Computed values

* Ga2Al4InP7 [Cm]: GGA-PBEsol formation energy -0.47 eV per atom
* wurtz-stannite MgCu2SiS4, -1.2% equibiaxial strain in (010): r²SCAN energy relative to the unstrained cell 2.266 meV/atom, mean in-plane stress, positive in tension -1.628 GPa
* Sr2Mg3O5 [Immm]: r²SCAN formation energy -2.81 eV per atom
* MgGa2GeN4 [I-42m]: RS-DDH calculated smallest direct gap 3.731 eV
* 2H-gallium phosphide: r²SCAN density 4.133 g/cm³, mean distance to the nearest neighbour 2.357 Å, lattice constant a 3.840 Å, lattice constant c 6.336 Å, shortest distance from Ga to another atom 2.357 Å; vs measured: GaP (P63mc): a = 3.842, c = 6.335 Å (nanostructure, synchrotron X-ray diffraction); GaP (zincblende, F-43m): density = 4.13 g/cm³ (300 K)
* TiZn [P4/nmm], in the unit cell of TiAg: HSE (remark: doubtful) mean Fermi velocity 3.463 10⁵ m/s
* Sn3NbGa2N2 [P3m1]: HSE formation energy 0.13 eV per atom
* Al4PAs3 [C2/m]: PET-OMat-S (machine-learned potential) shear modulus (Hill average) 46.32 GPa, Young's modulus (Hill average) 117.7 GPa, highest zone-centre vibration of the computed cell 282.2 cm⁻¹, Poisson's ratio (Hill average) 0.270, longitudinal speed of sound in a polycrystal 5.924 km/s, transverse speed of sound in a polycrystal 3.324 km/s